Calculated properties

[PBE] HfSnGe4Si2O16 (C2/m) (remark: doubtful: it includes the strain energy of another functional's geometry): ΔHf = -1.99 eV atom⁻¹
[PBE] 4H-Mn2SrBaO6 (remark: not the ground state): theoretical density = 5.648 g/cm^3, avg. NN distance rNN = 2.102 Å, lattice parameter a = 5.607 Å, cell length c = 9.305 Å, mean Sr–neighbor distance (12 nearest neighbors) = 2.871 Å, mean Ba–neighbor distance (12 nearest neighbors) = 2.821 Å
[HSE06@PBE] K2NiF4-type barium orthoplumbate, (001) slab, 6.7 Å thick film: ionisation energy = 4.65 eV
[optB88-vdW] α-germanium monosulfide, sheet, 3-layer: calculated lowest direct band-gap energy E_dir = 1.410 eV [experiment: bulk GeS (Pnma): smallest direct gap 1.6 eV (single crystal, room-temperature absorption)]
[PET-OMAD-S (machine-learned potential)] GePbCSn (No. 156), (11-20) slab, 4.0 Å thick film (remark: doubtful): E_surf = 0.52 J/m^2
[PBE] rock-salt RbF (Fm-3m), (001) surface, 5.7 Å film: electron affinity (EA) = 0.89 eV
[optB86b-vdW] chalcopyrite zinc germanium arsenide, (110) slab, 10.2 Å thick film: ionisation energy = 5.08 eV
[LDA] 2H-tin(IV) sulfide (No. 164), sheet, layer number N = 1: cleavage energy = 0.18 J/m^2
[PBEsol] Sb3GaSe2Te4 (No. 8) (remark: doubtful): density of states within about 0.2 eV of the Fermi energy = 0.109 states/eV per atom
[LDA] titanium orthosilicate (TiSiO4) (No. 65), (010) slab, 9.5 Å thick film: electron affinity (EA) = 7.39 eV
[PET-MAD-S 1.6 (machine-learned potential)] ordered Sb2S1.5Te1.5 (No. 12): atomic volume = 30.0 Å³/atom
[PBEsol] Au3Pt (No. 12), (010) slab, 7.1 Å thick film: density of states within about 0.2 eV of the Fermi energy = 0.404 states/eV per atom
[LDA] Zn2AsBr (No. 160), (11-20) slab, 8.1 Å thick film: electron affinity (EA) = 4.32 eV
[revPBE+D3(BJ)] diamond (carbon), (110) slab, 10.1 Å thick hydrogen-passivated film: ionisation energy = 2.98 eV
[PBE] WTaC (No. 156), (11-20) slab, 6.1 Å thick film: density of states within about 0.2 eV of the Fermi energy = 0.723 states/eV per atom
[r2SCAN+D3(BJ)] silicon disulfide (SiS2), Cl replacing S in a sheet, 1 in every 24 substituted: work function = 3.67 eV
[PBEsol] Sc6InN7 (C2/m), S substituting for N (site 2 of 4), 1 in 14: lattice parameter a = 14.01 Å, unit-cell edge length b = 3.218 Å, cell length c = 7.881 Å, mean dopant–neighbour distance over the 6 closest atoms = 2.449 Å, lattice volume change on a per-atom basis = 3.651 %
[r²SCAN] TaZnNa2O4 (No. 187) (remark: doubtful): cell length c = 10.25 Å
[PBE] GeSi11 (No. 8), neutral Si vacancy (site 1 of 11), 36-atom supercell (remark: doubtful): total magnetic moment per cell = 0.100 μB, highest spin magnetic moment among all atomic sites = 0.015 μB
[PBEsol] NiPtGeSi (No. 99): atomic volume = 13.7 Å³/atom
[PBE] Pd2TeSe3 (P21), neutral Se vacancy (site 2 of 3), 24-atom cell, from the pure elements: ΔEf = 1.51 eV
[PBEsol] Ag (Fm-3m): density of states within about 0.4 eV of the Fermi energy = 0.278 states/eV per atom
[AM05] Al2GaAs2P (No. 8), (010) slab, 6.0 Å thick film: ionisation energy = 5.30 eV
[PBEsol] ordered Si0.5Ge0.5 (No. 8), neutral Ge vacancy (site 5 of 6), 36-atom supercell: average outward movement of the atoms coordinating the defect site = -0.272 Å, largest host-atom relaxation distance = 0.537 Å
[PET-OMat-S (machine-learned potential)] CsCl-type RuSi (Pm-3m), (110) surface, 10.3 Å film: E_surf = 1.54 J/m^2
[PET-MAD-S 1.6 (machine-learned potential)] SnSi3SSe7 (No. 1): transverse wave speed cT in a polycrystalline solid = 1.941 km s⁻¹, Debye temperature ΘD from the average sound velocity = 213.1 K
[r²SCAN] NbHf3C4 (No. 166), P replacing C (next to 6 Hf), 1 in every 16 substituted: density of states within about 0.4 eV of the Fermi energy = 0.207 states/eV per atom
[PBEsol] HfTaSi2 (R-3m), (11-20) surface, 7.3 Å film: E_surf = 2.02 J/m^2
[PBEsol+D3(BJ)] AlInCdO4 (No. 160), (11-20) slab, 5.0 Å thick film: calculated band gap = 0.83 eV
[MS2] MoSi2-type Al2Fe: calculated largest gap near EF = 0.646 eV, calculated energy of the lowest unoccupied state relative to the highest occupied state = 0.646 eV
[PET-OMAD-S (machine-learned potential)] ordered In0.5Al0.5P (No. 26), neutral Al vacancy, relative to the pure elements, supercell of 32 atoms: ΔEf = 4.93 eV
[PET-OMat-S (machine-learned potential)] Zr2HfN3 (No. 59), Na replacing Hf, 1 in every 4 substituted: energy of substitution = 2.02 eV